r2SCAN meta-GGA run on strontium cobalt oxide (Sr7Co2O11) (space group I4/mmm) finished: ΔE_f = -2.47 eV atom⁻¹
r2SCAN meta-GGA run on NbOs2Ir (space group R-3m), no spin finished: cell volume per atom = 14.9 Å3/atom
DFT (PBE) run on thallium lutetium fluoride (TlLuF4) (space group R-3m) finished: cell volume per atom = 17.3 Å3/atom
r2SCAN+rVV10 run on Hg11Ga4P4Cl16 (space group C2/m) finished: cell volume per atom = 28.7 Å3/atom; vs experiment: volume 29.07 Å³/atom (293 K, diffraction)